First-principles data

Formula	Symmetry	System	measured	Theory	Computed energy gap [eV]
CuHg2GaS4	I-42m	-	-	N12-SX	1.1
Y6ZnCdN2	P4/mmm	superlattice period 1 + 1	-	WC	0.0
Co4Pt2Cu3Ni3	Pmm2	1 + 1 superlattice	-	TM	0.0
chalcopyrite MgSnSb2	-	-	-	DFT-HSE06	1.0
Hf2AgN	P63/mmc	-	-	DFT-HSE06	0.0
CsRbBr2Cl4	R-3m	2 + 2 superlattice	-	DD-RSH-CAM	5.5
CaRu2Ni3	P6/mmm	-	-	DFT-r2SCAN	0.0
powellite (calcium molybdate)	-	-	band gap = 4.5 eV (tetragonal scheelite, single crystal, optical absorption)	HSEsol	4.8
Nb6CoRh	P-4m2	superlattice period 2 + 2	-	DFT-HSE06	0.0
MgZnC	P3m1	superlattice period 3 + 3	-	evGW0@PBEsol	0.9
SrFeO2	Cmcm	-	-	HISS	3.2
Ba2PtCuBiSb	P-6m2	superlattice period 1 + 1	-	DFT-PBEsol	0.0